rock-salt lithium bromide | BLYP | isotropic shear modulus 12.1 GPa | isotropic Young's modulus 30.9 GPa | isotropic Poisson's ratio 0.274 | elastic constant C11 31.3 GPa | elastic constant C12 18.5 GPa | elastic constant C13 18.5 GPa; vs experiment: shear modulus = 15.06 GPa (rock salt, 295 K, Hill average of single-crystal elastic constants, ultrasonic pulse), Young's modulus = 37.67 GPa (NaCl structure, polycrystal, 298 K, Voigt-Reuss-Hill average of single-crystal constants, from single-crystal elastic constants), Poisson's ratio = 0.267 (single crystal, 300 K), C11 = 39.4 GPa (rocksalt), C12 = 18.9 GPa (300 K)
B1 hafnium(IV) carbide | r²SCAN+rVV10 | isotropic shear modulus 198 GPa | isotropic Young's modulus 470 GPa | isotropic Poisson's ratio 0.186 | elastic constant C11 534 GPa | elastic constant C12 108 GPa | elastic constant C13 108 GPa; vs experiment: shear modulus = 179 GPa (rock salt), Young's modulus = 410 GPa (reference value at or below room temperature), Poisson's ratio = 0.17 (298 K, approximate value), C11 = 500 GPa, C12 = 114 GPa (B1 NaCl, 298 K)